Calculated properties

* Mg2PbF6 [P-31m]: HSE06 hybrid DFT a 5.281 angstrom, cell length c 5.255 angstrom, density ρ 4.838 g cm⁻³, nearest-neighbor distance averaged over all atoms 2.046 angstrom
* In4N2PAs [Pmm2], at 4.5 GPa: r2SCAN meta-GGA a 3.841 angstrom, unit-cell parameter b 7.698 angstrom, cell length c 5.374 angstrom, density ρ 6.199 g cm⁻³, nearest-neighbor distance averaged over all atoms 2.283 angstrom, minimum first-shell coordination distance d_min of N 2.212 angstrom
* KMgBi [P4/nmm]: DFT (PBEsol) a 4.865 angstrom, cell length c 8.365 angstrom, density ρ 4.569 g cm⁻³, nearest-neighbor distance averaged over all atoms 3.203 angstrom; vs measured: a = 4.881, c = 8.382 Å
* C2H2N4O12 [P21/c]: r2SCAN+D3(BJ) a 7.572 angstrom, unit-cell parameter b 7.276 angstrom, cell length c 8.224 angstrom, density ρ 2.027 g cm⁻³, nearest-neighbor distance averaged over all atoms 1.214 angstrom, conventional unit-cell parameter β 97.72 °; vs measured: a = 7.549, b = 7.3, c = 8.376 Å (single crystal, 173 K, single-crystal X-ray diffraction, on the paper's own axes)
* Cu4In3Bi [Pmm2]: r2SCAN meta-GGA a 4.199 angstrom, unit-cell parameter b 5.031 angstrom, cell length c 7.256 angstrom, density ρ 8.749 g cm⁻³, nearest-neighbor distance averaged over all atoms 2.600 angstrom
* ScOI [C2/m], -2% biaxial strain in the (100) plane: HSE06+D3 a 19.92 angstrom, unit-cell parameter b 3.775 angstrom, cell length c 7.053 angstrom, density ρ 4.715 g cm⁻³, nearest-neighbor distance averaged over all atoms 2.389 angstrom, minimum first-shell coordination distance d_min of I 2.882 angstrom; vs measured: ScOI (C2/m): a = 19.333, b = 3.861, c = 7.224 Å (on the paper's own axes)
* Ga4NPSb2 [R3m]: r2SCAN meta-GGA a 3.957 angstrom, cell length c 39.17 angstrom, density ρ 5.322 g cm⁻³, nearest-neighbor distance averaged over all atoms 2.311 angstrom
* TiCo7 [P-6m2], +0.75% isotropic strain within the (0001) plane: DFT (PBEsol) (remark: doubtful) a 5.014 angstrom, cell length c 3.998 angstrom, density ρ 8.784 g cm⁻³, nearest-neighbor distance averaged over all atoms 2.447 angstrom, minimum first-shell coordination distance d_min of Co 2.416 angstrom, longest center-to-vertex distance in the Co coordination polyhedron 2.598 angstrom
* PbGe3Te4 [R3m], P = 2 GPa: HSE06 hybrid DFT a 8.491 angstrom, cell length c 11.01 angstrom, density ρ 6.777 g cm⁻³, nearest-neighbor distance averaged over all atoms 2.842 angstrom, minimum first-shell coordination distance d_min of Pb 3.007 angstrom, longest center-to-vertex distance in the Pb coordination polyhedron 3.130 angstrom
* CoMo2Si2 [C2/m]: r2SCAN meta-GGA a 9.691 angstrom, unit-cell parameter b 3.517 angstrom, cell length c 8.915 angstrom, density ρ 7.751 g cm⁻³, nearest-neighbor distance averaged over all atoms 2.308 angstrom, conventional unit-cell parameter β 120.0 °
* Cd3Zn3Se5Te [P3m1], +0.8% isotropic strain within the (0001) plane: HSE06 hybrid DFT a 4.267 angstrom, cell length c 20.77 angstrom, density ρ 5.352 g cm⁻³, nearest-neighbor distance averaged over all atoms 2.549 angstrom, minimum first-shell coordination distance d_min of Se 2.465 angstrom, longest center-to-vertex distance in the Se coordination polyhedron 2.660 angstrom
* CaMn2C2 [Fddd], ISPIN = 1: DFT (PBEsol) a 6.063 angstrom, unit-cell parameter b 8.288 angstrom, cell length c 8.960 angstrom, density ρ 5.133 g cm⁻³, nearest-neighbor distance averaged over all atoms 2.042 angstrom
* Cu7S5SeTe [R3m]: r2SCAN meta-GGA a 3.671 angstrom, cell length c 66.82 angstrom, density ρ 5.184 g cm⁻³, nearest-neighbor distance averaged over all atoms 2.259 angstrom, minimum first-shell coordination distance d_min of Te 2.533 angstrom, longest center-to-vertex distance in the Te coordination polyhedron 2.590 angstrom
* TiMo7 [Cmmm]: r2SCAN meta-GGA a 3.153 angstrom, unit-cell parameter b 4.499 angstrom, cell length c 17.74 angstrom, density ρ 9.496 g cm⁻³, nearest-neighbor distance averaged over all atoms 2.714 angstrom, minimum first-shell coordination distance d_min of Mo 2.703 angstrom
* MnCo2Ge [Fm-3m], +1% biaxial strain in the (111) plane: DFT (PBEsol) a 5.680 angstrom, density ρ 8.898 g cm⁻³, nearest-neighbor distance averaged over all atoms 2.432 angstrom, minimum first-shell coordination distance d_min of Co 2.431 angstrom, longest center-to-vertex distance in the Co coordination polyhedron 2.469 angstrom, lattice strain perpendicular to the (111) planes -0.591 %; vs measured: unstrained MnCo2Ge (L2_1 Heusler, Fm-3m): a = 5.743 Å (bulk)
* ScTiPd6 [P4/mmm], -1% isotropic strain within the (001) plane: r2SCAN meta-GGA a 3.899 angstrom, cell length c 7.976 angstrom, density ρ 10.02 g cm⁻³, nearest-neighbor distance averaged over all atoms 2.746 angstrom, minimum first-shell coordination distance d_min of Ti 2.743 angstrom, longest center-to-vertex distance in the Ti coordination polyhedron 2.757 angstrom
* strontium aluminate [P21]: r2SCAN meta-GGA a 5.168 angstrom, unit-cell parameter b 8.814 angstrom, cell length c 8.452 angstrom, density ρ 3.554 g cm⁻³, nearest-neighbor distance averaged over all atoms 1.861 angstrom, conventional unit-cell parameter β 93.48 °; vs measured: a = 8.444, b = 8.822, c = 5.16 Å (298 K, powder diffraction, on the paper's own axes)
* H3CdSI3 [P1]: rev-vdW-DF2 a 4.626 angstrom, unit-cell parameter b 7.003 angstrom, cell length c 7.185 angstrom, density ρ 3.825 g cm⁻³, nearest-neighbor distance averaged over all atoms 2.025 angstrom
* NiTiO3 [R32], R32 order with 88% unlike pairs: r2SCAN meta-GGA (remark: not the ground state) a 5.003 angstrom, cell length c 27.64 angstrom, density ρ 5.141 g cm⁻³, nearest-neighbor distance averaged over all atoms 1.955 angstrom; vs measured: NiTiO3 (R-3): density = 5.08 g/cm³
* Cs4Ag2AsSb [Amm2]: HSE06 hybrid DFT a 6.767 angstrom, unit-cell parameter b 11.46 angstrom, cell length c 8.361 angstrom, density ρ 4.836 g cm⁻³, nearest-neighbor distance averaged over all atoms 3.195 angstrom
* Mg2HfIn [P4/mmm]: r2SCAN meta-GGA a 4.325 angstrom, cell length c 4.495 angstrom, density ρ 6.752 g cm⁻³, nearest-neighbor distance averaged over all atoms 3.058 angstrom
* sodium tetraselenophosphate [Pmn21]: HSE06 hybrid DFT a 8.870 angstrom, unit-cell parameter b 7.637 angstrom, cell length c 7.122 angstrom, density ρ 2.863 g cm⁻³, nearest-neighbor distance averaged over all atoms 2.441 angstrom
* Cd5MgSe4Te2 [P3m1], uniaxial strain ∥ [11-20]: -0.8%: HSE06 hybrid DFT a 4.430 angstrom, cell length c 21.66 angstrom, density ρ 5.250 g cm⁻³, nearest-neighbor distance averaged over all atoms 2.679 angstrom, minimum first-shell coordination distance d_min of Se 2.577 angstrom, longest center-to-vertex distance in the Se coordination polyhedron 2.688 angstrom
* HfTi3C2Se2 [P3m1]: r2SCAN meta-GGA a 3.317 angstrom, cell length c 11.81 angstrom, density ρ 7.436 g cm⁻³, nearest-neighbor distance averaged over all atoms 2.315 angstrom
* praseodymium sesquioxide [P-3m1], -3.6% isotropic strain within the (11-20) plane: DFT (PBEsol) a 3.715 angstrom, cell length c 5.647 angstrom, density ρ 7.843 g cm⁻³, nearest-neighbor distance averaged over all atoms 2.303 angstrom, minimum first-shell coordination distance d_min of O 2.264 angstrom, longest center-to-vertex distance in the O coordination polyhedron 2.623 angstrom; vs measured: unstrained Pr2O3 (P-3m1): a = 3.854, c = 6.007 Å (powder X-ray diffraction); unstrained Pr2O3 (hexagonal, P-3m1): density = 7.07 g/cm³ (printed as relative density)
* Pd7PbP2 [I4/mmm], +1.2% isotropic strain within the (001) plane: r2SCAN meta-GGA a 4.048 angstrom, cell length c 19.71 angstrom, density ρ 10.43 g cm⁻³, nearest-neighbor distance averaged over all atoms 2.516 angstrom, minimum first-shell coordination distance d_min of Pb 2.862 angstrom, longest center-to-vertex distance in the Pb coordination polyhedron 2.952 angstrom
* D019 WCo3: DFT (PBEsol) a 5.046 angstrom, cell length c 4.045 angstrom, density ρ 13.43 g cm⁻³, nearest-neighbor distance averaged over all atoms 2.466 angstrom, minimum first-shell coordination distance d_min of Co 2.449 angstrom, longest center-to-vertex distance in the Co coordination polyhedron 2.597 angstrom; vs measured: a = 5.12, c = 4.12 Å (DO19)
* TaNbPd4 [Cmmm], +1% biaxial strain in the (001) plane: r2SCAN meta-GGA a 4.800 angstrom, unit-cell parameter b 8.501 angstrom, cell length c 4.719 angstrom, density ρ 12.06 g cm⁻³, nearest-neighbor distance averaged over all atoms 2.734 angstrom, minimum first-shell coordination distance d_min of Nb 2.735 angstrom
* LaSc3Co4Ge2Si2 [I4mm], -1% isotropic strain within the (001) plane: r2SCAN meta-GGA a 5.395 angstrom, cell length c 13.89 angstrom, density ρ 5.838 g cm⁻³, nearest-neighbor distance averaged over all atoms 2.469 angstrom, minimum first-shell coordination distance d_min of Si 2.287 angstrom, longest center-to-vertex distance in the Si coordination polyhedron 2.307 angstrom
* PuGa [I4/mmm], uniaxial strain ∥ [110]: +1.5%: DFT (PBEsol) a 6.238 angstrom, cell length c 8.382 angstrom, density ρ 12.78 g cm⁻³, nearest-neighbor distance averaged over all atoms 2.842 angstrom, minimum first-shell coordination distance d_min of Ga 2.637 angstrom, longest center-to-vertex distance in the Ga coordination polyhedron 2.637 angstrom
* CN6O [Pnma], at 3 GPa: r2SCAN+D3(BJ) a 5.169 angstrom, unit-cell parameter b 5.211 angstrom, cell length c 13.24 angstrom, density ρ 2.087 g cm⁻³, nearest-neighbor distance averaged over all atoms 1.178 angstrom, minimum first-shell coordination distance d_min of O 1.216 angstrom; vs measured: CN6O (Pnma): a = 5.431, b = 5.797, c = 13.8 Å (150 K, diffraction, on the paper's own axes)
* Hg2Zn2S3Te [R3m], +1% isotropic strain within the (11-20) plane: r2SCAN meta-GGA a 4.104 angstrom, cell length c 41.52 angstrom, density ρ 6.282 g cm⁻³, nearest-neighbor distance averaged over all atoms 2.451 angstrom, minimum first-shell coordination distance d_min of Zn 2.322 angstrom, longest center-to-vertex distance in the Zn coordination polyhedron 2.475 angstrom